Calculations on monoclinic Sr$_3$Ru$_2$S$_7$ [C2/m, No. 12] (at p = 1 GPa) with DFT-PBEsol yield a density of states within about 0.4 eV of the Fermi level of 0.516 states/eV per atom.

Calculations on trigonal ordered Hg$_{0.5}$Zn$_{0.5}$S [P3m1, No. 156] with Stillinger-Weber (force field) (remark: without LO-TO splitting) yield a highest zone-center phonon frequency of 450 cm⁻¹.

Calculations on Li3SeS2 [P4/mmm] with PW91 yield a density of states within about 0.2 eV of the Fermi level of 0.312 states/eV per atom.

With DFT-PBE, we obtain for antiperovskite La$_3$AlN [Pm$\bar{3}$m, No. 221] a density of states within about 0.2 eV of the Fermi level of 0.470 states/eV per atom.

With PBE+D3(BJ), we obtain for 1T-hafnium diselenide [P$\bar{3}$m1, No. 164] ((0001) biaxial strain, ε = +1.5%) a lowest optical phonon at the zone centre (negative if imaginary) of 99.80 cm⁻¹.

Calculations on AgCuHg [Imma] with MACE-MPA-0 (machine-learned potential) yield a formation energy of 0.15 eV per atom.

With DFT-PBEsol, we obtain for monoclinic Ta$_3$VO$_{10}$ [Pm, No. 6] (remark: doubtful) a shortest distance from V to its first shell of neighbours of 1.606 Å.

Calculations on a freestanding sheet of ZrTe$_2$ (zirconium ditelluride) (+6% equibiaxial in-plane strain) with DFT (LDA) (remark: without LO-TO splitting) yield a highest zone-center phonon frequency of 196 cm⁻¹.

Calculations on tetragonal NaInW$_2$O$_8$ (sodium indium tungstate) [I$\bar{4}$, No. 82] with DFT-r2SCAN yield a density of 7.331 g/cm³, a mean distance to the nearest neighbour of 1.895 Å, a lattice constant a of 5.107 Å, a lattice constant c of 11.00 Å and a mean distance from the In site to its 8 nearest neighbours of 2.306 Å. As measured, NaInW2O8 (P2/c) has a density of 7.14 g/cm³ (X-ray density, X-ray diffraction).

With DFT-r2SCAN, we obtain for rhombohedral Li$_2$Ta$_2$O$_3$Te$_3$ [R3, No. 146] a calculated band gap of 0.00 eV.

With B3LYP, we obtain for cubic scandium mononitride (ε$_{biax}$ = +3% in the (001) plane, all other strains zero) a calculated smallest direct gap of 2.475 eV. Experimentally, unstrained ScN (rock-salt, Fm-3m) has a smallest direct gap of 2.1 eV.

Calculations on wurtzite InSb [P63mc] (-1.6% biaxial strain in the (0001) plane) with MACE-MPA-0+D3(BJ) (machine-learned potential) yield a volume of 34.0 Å³ per atom. In experiments on unstrained InSb (F-43m), the volume is 33.85 Å³/atom (diffraction).

Calculations on hexagonal MoBiF [P$\bar{6}$m2, No. 187] with DFT (LDA) yield a net magnetic moment of 0.35 μB per atom.

Calculations on Nb3W3C5 [Cm] (-0.8% biaxial strain in the (001) plane) with SevenNet-l3i5 (machine-learned potential) yield an energy relative to the unstrained cell of 1.219 meV/atom and a mean in-plane stress, positive in tension of -2.073 GPa.

Calculations on hexagonal Tl$_3$Br$_2$I [P$\bar{6}$m2, No. 187] (-0.5% strain applied along the [0001] axis) with DFT-PBEsol (remark: without LO-TO splitting) yield a highest zone-center phonon frequency of 111 cm⁻¹.

Calculations on In7P6As [Cm] with r2SCAN+D3(BJ)-ATM yield a mean electron effective mass of 0.07 electron masses.

Calculations on rhombohedral MgSnCSe [R3m, No. 160] with DFT-PBEsol yield a lattice constant a of 3.847 Å, a lattice constant c of 20.23 Å, a density of 4.496 g/cm³, a mean distance to the nearest neighbour of 2.249 Å, a shortest distance from Sn to its first shell of neighbours of 2.016 Å and a longest distance from Sn to its first shell of neighbours of 2.016 Å.

Calculations on BaSrHf2O6 [P4/mmm] (at 10 GPa) with DFT-PBE yield a change in volume of -5.452 %.

With GFN1-xTB (tight binding), we obtain for orthorhombic ordered Sn$_{0.125}$Si$_{0.375}$Ge$_{0.5}$ [Pmm2, No. 25] ((001) biaxial strain, ε = +1%) (remark: without LO-TO splitting) a highest zone-center phonon frequency of 336 cm⁻¹.

Calculations on monoclinic GeSiN$_2$O [Cm, No. 8] with PBE0 yield a calculated band gap of 5.82 eV.

Calculations on Fe2PtNi [Pmmm] (+4.5% biaxial strain in the (010) plane, other dimensions held) with DFT-PBEsol yield a calculated band gap of 0.00 eV.

Calculations on hexagonal NaB [P6$_3$/mmc, No. 194] with PET-OMAD-S (machine-learned potential) yield a formation energy of 0.16 eV per atom.

Calculations on trigonal ordered MoSe$_{1.5}$Te$_{0.5}$ [P3m1, No. 156] ((0001) biaxial strain, ε = -1.2%) with DFT-r2SCAN yield a calculated smallest direct gap of 1.000 eV. In the lab, MoSe1.5Te0.5 (alloy, P63/mmc) shows an optical gap of 1.42 eV (1 layer, photoluminescence peak).

With DFT-PBE, we obtain for monoclinic CoRu$_3$Si$_4$ [Pm, No. 6] (at p = 2 GPa) a volume of 13.1 Å³ per atom.